Simulation summary

formula & symmetry & system & method & result & measured \\
\hline
ordered Cd0.5Zn0.5Te0.5S0.5 & Cc, monoclinic & - & HSE06 & net moment 0.0 μB/atom & - \\
PtAuTe4 & P2/m, monoclinic & - & r²SCAN+rVV10 & density 9.70 g/cm³; energy above competing phases 12 meV/atom; cohesive energy 3.56 eV/atom; states at Fermi level 0.44 per eV per atom & - \\
MgSi3C2N2 & Pmn2_1, orthorhombic & - & r2SCAN & volume 10 Å³/atom & - \\
ZrTeSe2 & Pm, monoclinic & - & r²SCAN+rVV10 & density 6.02 g/cm³; energy above competing phases 48 meV/atom; cohesive energy 4.60 eV/atom & - \\
Na3Bi4O4Cl7 & I4/mmm & - & r²SCAN+rVV10 & energy of formation -1.7 eV/atom & - \\
CH3NH3Na2InSi(BF4)2F6 & R3m & - & r²SCAN+rVV10 & energy above competing phases 58 meV/atom & - \\
Cd4Mn5SbTe8 & I-4m2 & - & r²SCAN+rVV10 & shear modulus 8 GPa; Young's modulus 22 GPa & - \\
zinc silicon arsenide (ZnSiAs2) & Pmc2_1, orthorhombic & - & HSE06 & theoretical band gap 0.9 eV & ZnSiAs2 (I-42d): band gap = 1.7 eV \\
LiNbO2 & P63/mmc & - & HSE06 & theoretical least direct gap 2.41 eV; theoretical band gap with spin-orbit coupling 2.35 eV & - \\
ordered MnGe0.25Si0.75 & R3, rhombohedral & - & r2SCAN & volume 12 Å³/atom & - \\
B3O2F5 & Cc & (010) surface & r2SCAN & surface energy 0.0 J/m2 & - \\
Be6Al4Si8C11N4 & P3m1, trigonal & temperature: 300 & r²SCAN+rVV10 & mean lattice thermal conductivity with one isotope of each element at 300 K by the Boltzmann equation in r2SCAN 122.10 W/(m K); share of the heat-carrying phonons' scattering that is by four-phonon collisions at 300 K by the Boltzmann equation in r2SCAN 2.1 %; free path beyond which half of the heat is carried at 300 K by the Boltzmann equation in r2SCAN 162.4 nm & - \\
SiPN3 & Cc & - & r2SCAN & energy of formation -0.8 eV/atom & - \\
Cs2MgGeTe4 & Fddd & - & r²SCAN+rVV10 & volume 40 Å³/atom & - \\
Ag6GeSi2O9 & P2_12_12_1, orthorhombic & - & r2SCAN & bulk modulus 80 GPa & - \\
Li2VO2 & P-3m1, trigonal & - & r²SCAN+U & theoretical least direct gap 3.14 eV & - \\
WC-type tantalum arsenide & - & - & r²SCAN+rVV10 & density 12.35 g/cm³; energy above competing phases -64 meV/atom; cohesive energy 6.36 eV/atom; states at Fermi level 0.14 per eV per atom & - \\
Sc3ZrNb2N6 & Cmcm & - & r2SCAN & net moment 0.0 μB/atom & - \\
ordered CaSnTe1.5Se0.5 & P4mm, tetragonal & - & r²SCAN+rVV10 & density 5.27 g/cm³; cohesive energy 3.85 eV/atom & - \\
Na4SnP6O18 & P1 & - & r²SCAN+rVV10 & volume 14 Å³/atom & - \\
YGa2 & P6/mmm, hexagonal & - & r2SCAN & volume 21 Å³/atom & volume = 21.05 Å³/atom (diffraction) \\
NbIrSi & F-43m, cubic & - & HSE06 & energy of formation -0.9 eV/atom & - \\
SrCa2H6 & P-3m1, trigonal & - & HSE06+D3 & theoretical band gap 1.2 eV & - \\
Hf3VB8 & P6/mmm & (10-14) surface & LDA & surface energy 3.2 J/m2 & - \\